DFT results

1. In2Ge2O7 (Fd-3m): DFT-HSE06 calculated minimum direct energy gap 3.194 eV [experiment: In2Ge2O7 (C2/m): band gap 4.43 eV]
2. WMoSSe3 (P2_1/m), at 1.5 GPa: HSE06@PBE calculated minimum direct energy gap 1.644 eV
3. Li3NbO4 (I4/mmm): DFT (LDA) calculated minimum direct energy gap 1.121 eV
4. wurtzite GaP (P63mc): B1WC calculated minimum direct energy gap 2.202 eV [experiment: GaP (wurtzite, P63mc): band gap 2.13 eV (nanostructure, 4 K)]
5. Ag2GeS3 (Cc), -1.5% biaxial strain in the (001) plane: MN15 calculated minimum direct energy gap 3.086 eV [experiment: unstrained Ag2GeS3 (Cmc21): smallest direct gap 2.13 eV (powder, UV-vis diffuse reflectance)]
6. Ge6SnS3Se4 (Cm): DFT-r2SCAN calculated minimum direct energy gap 0.197 eV
7. C14H6Mn2O6 (P-1), at 6 GPa: HSE06+D3 calculated minimum direct energy gap 4.011 eV
8. C26H12F2N2O4 (P21/c), at 2 GPa: LMBJ calculated minimum direct energy gap 1.674 eV
9. InAl4BAs6 (P3m1): revPBE0 calculated minimum direct energy gap 1.054 eV
10. SrPdBr6 (R-3): TPSS calculated minimum direct energy gap 1.064 eV
11. Hf2SnS4Se2 (P3m1), +1.5% biaxial strain in the (0001) plane, other dimensions held: r²SCAN+D3(BJ) calculated minimum direct energy gap 1.717 eV
12. ScKS2O8 (C2/m), on the lattice of ScAgS2O8: DFT-PBEsol calculated minimum direct energy gap 4.224 eV
13. KSnAs (P6_3mc): HSE06@PBE calculated minimum direct energy gap 0.683 eV
14. Al2STe2 (Imm2): DFT-HSE06 calculated minimum direct energy gap 3.450 eV
15. SnTe (Pnma): DFT-HSE06 calculated minimum direct energy gap 1.021 eV, median of the optical transition energies 2.690 eV [experiment: SnTe (NaCl type, Fm-3m): band gap 0.18 eV (at L)]
16. Pb2SnS3 (Pmmn), -0.5% biaxial strain in the (001) plane: DFT-HSE06 calculated minimum direct energy gap 1.167 eV, elastic strain energy 0.584 meV/atom, average in-plane stress (tensile positive) -0.671 GPa
17. In3AlGaP2As3 (Pm), -0.8% uniaxial strain along [001]: Hartree-Fock calculated minimum direct energy gap 6.708 eV
18. Bi2SbGaS6 (R3m), at 6 GPa: HSE06+D3(BJ) calculated minimum direct energy gap 0.632 eV
19. CaPdO3 (P6_3/mmc), at 4 GPa: DFT-HSE06 calculated minimum direct energy gap 3.433 eV, hole effective mass m_h* harmonically averaged over directions 2.064 m₀
20. RbNbO3 (P4mm): DFT-HSE06 calculated minimum direct energy gap 4.149 eV
21. K6Fe2O5 (Cm): DFT-HSE06 calculated minimum direct energy gap 2.865 eV, maximum spin magnetic moment on a single atom 3.570 μ_B
22. Rb2Sn2AsBi (P3m1): PBEsol+D3(BJ) (remark: doubtful: the gap is so narrow that the bands may be crossed or inverted) calculated minimum direct energy gap 0.129 eV
23. Al3GaBP5 (Cm), +1% uniaxial strain along [001]: DFT-PBEsol calculated minimum direct energy gap 0.956 eV
24. ordered In0.75Ga0.25P (Amm2), +2.25% biaxial strain in the (001) plane: GW (G0W0 from PBE) calculated minimum direct energy gap 0.898 eV [experiment: In0.75Ga0.25P (P63mc): band gap 1.6 eV (nanostructure, 10 K, photoluminescence assigned to band-to-band emission)]
25. BaNa2GeSSe3 (Cm): DFT-HSE06 calculated minimum direct energy gap 2.799 eV, hole effective mass m_h* harmonically averaged over directions 0.984 m₀
26. Ca3SnF2 (Cmcm), at 2 GPa: DFT-HSE06 calculated minimum direct energy gap 1.545 eV
27. C3H6O (P2_1/c), at 1.5 GPa: rVV10 calculated minimum direct energy gap 3.363 eV
28. CdInAlSe4 (I-4): DFT-HSE06 calculated minimum direct energy gap 2.375 eV
29. KLiZn3O4 (Cm): PBEsol+D3 calculated minimum direct energy gap 1.695 eV
30. C3H12GaN (R3m), at 6 GPa: HSE06+D3 calculated minimum direct energy gap 6.903 eV
31. SiH4 (C2/c), at 2 GPa: r²SCAN0 calculated minimum direct energy gap 8.337 eV
32. Ag3InAl2Se6 (I212121): DFT-HSE06 calculated minimum direct energy gap 1.772 eV, ΔE vs. I-4 order 0.830 meV/atom